First-principles data

Task: estimate the r²SCAN result for the (311) surface of CaEu2As4 [Fdd2] (remark: on the As side of (311), N next to Ca and Eu, H to As).
Answer: energy of NH3's fragments side by side in r2SCAN -0.37 eV

Task: estimate the r²SCAN result for CsCuMgTe2 [Cmme].
Answer: volume 32.0 Å³/atom

Task: estimate the r2SCAN+rVV10 result for Cd12 Gd1 Hg2 Li1 S16 [Cm] (remark: the magnetic order is undecided).
Answer: largest atomic moment 6.97 μB, magnetisation 0.10 T and lead of parallel spins over the best other order -1 meV per magnetic atom

Q: What does r2SCAN+rVV10 give for O8 Pb3 Ti1 [P2/c]?
A: The formation energy is -1.61 eV/atom.

Q: What does HSE06 give for antifluorite dirubidium oxide [Fm-3m]?
A: The calculated band gap is 2.68 eV.

Task: estimate the r²SCAN result for the Ag1 Hg1 Pd4 Y1(010) surface [Cmmm].
Answer: work function 4.25 eV

Q: What does HSE06 give for Nb3 O9 Rb1 [C2/m]?
A: The formation energy is -2.43 eV/atom.

Q: What does r²SCAN give for Co3 Ru1 Sn6 Te6 [R-3]?
A: The bulk modulus is 80 GPa.

Task: estimate the r²SCAN result for Ba25 F54 Ti1 [P1].
Answer: density 4.68 g/cm³, energy above competing phases 39 meV/atom and cohesive energy 5.41 eV/atom

Q: What does GW (G0W0@r2SCAN) give for inverse spinel magnesium aluminum oxide [P4_122]?
A: The calculated band gap is 8.70 eV.

Q: What does HSE06 give for zinc(II) oxide [P31m]?
A: The volume is 12.7 Å³/atom.
In the lab, ZnO (P63mc) shows a volume of 11.90 Å³/atom (293 K, diffraction).

Q: What does HSE06+D3 give for Ga1 H4 In2 O8 Tl1 [P2_1]?
A: The calculated band gap is 2.94 eV.

Q: What does r²SCAN give for Ca1 Cu2 Se4 Sn1 [I-4]?
A: The formation energy is -0.72 eV/atom.

Task: estimate the r²SCAN result for In1 Mn1 Pd4 [Cmcm].
Answer: bulk modulus 150 GPa

Task: estimate the r2SCAN0 result for Bi1 Ca23 O32 Rb1 Zr3 [Cm].
Answer: energy above competing phases 31 meV/atom

Task: estimate the r2SCANh result for Ag2 Ge1 Hg1 S4 [Pc].
Answer: magnetic moment 0.00 μB/atom

Q: What does r²SCAN give for Cu3 Mn2 Rb6 S8 Se4 Ta1 [Fddd]?
A: The shear modulus is 10 GPa and the Young's modulus is 25 GPa.

Task: estimate the HSE06+D3 result for As1 Cs7 S2 [Immm].
Answer: calculated band gap 1.04 eV

Q: What does r²SCAN give for Re2SiP2 [Pbcn]?
A: The calculated band gap is 0.00 eV.

Q: What does r²SCAN give for Ge6 Sb1 Sc2 Te12 Y1 [P-1]?
A: The shear modulus is 23 GPa and the Young's modulus is 55 GPa.

Task: estimate the HSE06 result for Al2 Hg1 Li2 S5 [C222_1].
Answer: calculated band gap 3.31 eV

Q: What does HSE06 give for Mg1 O5 Si2 [Pnna]?
A: The calculated least direct gap is 6.84 eV.

Q: What does r²SCAN give for the (100) surface of La3AlO [Pm-3m] (remark: on the La2O side of (100), next to La)?
A: The energy of H2's fragments side by side in r2SCAN is -1.19 eV.

Q: What does r²SCAN give for the Ga3 Ni4 Sb1(10-11) surface [R3]?
A: The adsorption energy of whole H2 in r2SCAN is -0.52 eV.